{"compound": "RbScGaF7", "space_group": "Amm2", "system": "+2.4% uniaxial strain along [001]", "method": "GGA-PBEsol", "E_strain [meV/atom]": 1.606, "uniaxial stress (+ tensile, − compressive) [GPa]": 2.022}
{"compound": "CS14", "space_group": "#166", "system": "external pressure of 2 GPa", "method": "r2SCAN+rVV10", "harmonic average of the effective mass of holes over crystal directions [m_0]": 2.326}
{"compound": "6H-Ta2Ba4O9", "space_group": "#176", "system": "external pressure of 8 GPa", "method": "GGA-PBEsol", "atomic volume [A^3/atom]": 16.0, "experiment": "Ta2Ba4O9 (P63/m) at ambient pressure: volume = 17.83 Å³/atom (diffraction)"}
{"compound": "ZrTeFI", "space_group": "#1", "method": "DFT-LDA", "remark": "doubtful", "harmonic average of the effective mass of holes over crystal directions [m_0]": 0.671}